When α-SrAl2O4 is calculated with RPBE, the cell volume per atom is 14.6 Å³ per atom. In experiments on it, the volume is 13.71 Å³/atom (diffraction).
We ran BLYP on perovskite YTiO3 in Pnma, #62 and found that its local spin moment on Ti is 0.66 μB. In experiments on it, the ordered moment is 0.753 μB (for Ti, the component along the 7.6 Å axis, at 2 K, by neutron diffraction, on a powder).
When γ-Si3N4 in Fd-3m (on the r2SCAN structure) is calculated with an optimally tuned hybrid, the calculated band gap is 5.41 eV. In experiments on it, the band gap is 5.05 eV.
We ran revTPSS on monoclinic LaVO4 and found that its E_f is -3.00 eV/atom.
We ran r²SCAN+rVV10 on rhombohedral V2O3 and found that its local spin moment on V is 1.35 μB. In experiments on it, the ordered moment is 1.2 μB (for V).
When CoPS3 in C2/m, #12 is calculated with r²SCAN+rVV10, the E_f is -0.37 eV/atom.
When rock-salt RbF in Fm-3m is calculated with PBE0, the cell volume per atom is 23.0 Å³ per atom. Experimentally, it has a volume of 22.43 Å³/atom (diffraction).
We ran AM05 on Cs2AgF4 in Cmce, #64 and found that its cell volume per atom is 21.8 Å³ per atom. Experiment gives Cs2AgF4 (I4/mmm) a volume of 21.27 Å³/atom (diffraction).